[r2SCAN] cubic TiH2, (001) biaxial strain, ε_∥ = -4.5%, ε_⊥ = 0: D(E) averaged from about 0.2 eV below to about 0.2 eV above E_F = 0.407 states/eV per atom, average Fermi velocity = 2.334 10⁵ m/s, orientationally averaged unscreened plasma frequency = 3.296 eV, ab-plane unscreened plasma frequency = 3.313 eV, intraband plasma energy for polarisation parallel to the c axis = 3.260 eV, product of resistivity and electron mean free path, averaged over directions = 12.82 10⁻¹⁶ Ω m²
[r2SCAN] ZnSe, -2% equibiaxial strain in (001): volume = 22 Å3/atom [observed: unstrained ZnSe (F-43m): volume = 22.55 Å³/atom (diffraction)]
[MACE-MPA-0 (machine-learned potential)] Li3Sb (space group Fm-3m, no. 225), uniaxial [110] strain of +0.8%: volume = 18 Å3/atom [observed: unstrained Li3Sb (Fm-3m): volume = 17.64 Å³/atom (diffraction)]
[PBEsol] rock salt SrS (space group Fm-3m, no. 225) (remark: without LO-TO splitting): highest-frequency Γ mode without LO–TO splitting = 185 cm-1 [observed: zone-centre TO phonon = 194 cm⁻¹ (NaCl type)]
[PBEsol] hcp Zn, +1.5% equibiaxial strain in (11-20): D(E) averaged from about 0.2 eV below to about 0.2 eV above E_F = 0.199 states/eV per atom, average Fermi velocity = 14.34 10⁵ m/s, orientationally averaged unscreened plasma frequency = 9.216 eV, product of resistivity and electron mean free path, averaged over directions = 9.061 10⁻¹⁶ Ω m², avg. in-plane stress (+ = tension) = 2.623 GPa [observed: unstrained Zn (P63/mmc): plasma energy = 10 eV]
[PET-MAD-S 1.6 (machine-learned potential)] La2O2Se (space group P-3m1, no. 164), uniaxial [0001] strain of +2.25%: directionally averaged lattice thermal conductivity κ_L at 300 K = 8.298 W m⁻¹ K⁻¹, κ_ph(300 K) perpendicular to the c axis = 8.951 W m⁻¹ K⁻¹, κ_ph ∥ c at 300 K = 6.993 W m⁻¹ K⁻¹, average κ_L at 300 K (isotopically pure) = 8.489 W m⁻¹ K⁻¹
[MS2] zinc blende BeS (space group F-43m, no. 216), uniaxial [111] strain of +1.5%: strain energy = 1.998 meV per atom, tension-positive uniaxial stress = 3.071 GPa
[PBEsol] Ta2TiB6 (space group R-3m): volume = 9 Å3/atom
[PBEsol] ordered ZnS0.5Te0.5 (space group P-4m2, no. 115) (remark: without LO-TO splitting): highest-frequency Γ mode without LO–TO splitting = 265 cm-1
[PBEsol] cubic BaF2 (space group Fm-3m): lowest zone-centre optic mode frequency (negative when imaginary) = 183.7 cm-1, directionally averaged lattice thermal conductivity κ_L at 300 K = 6.729 W m⁻¹ K⁻¹, average κ_L at 300 K (isotopically pure) = 6.745 W m⁻¹ K⁻¹ [observed: thermal conductivity = 12 W/(m K)]
[PBEsol] IrSn2 (space group Fm-3m, no. 225): calculated band-gap energy = 0.0 eV [observed: band gap = 0 eV (a metal, no gap)]
[LDA] beta-SrCN2, -0.8% equibiaxial strain in (0001): reciprocal of the direction-averaged inverse hole effective mass = 0.767 m_0, strain energy = 0.621 meV per atom, avg. in-plane stress (+ = tension) = -0.773 GPa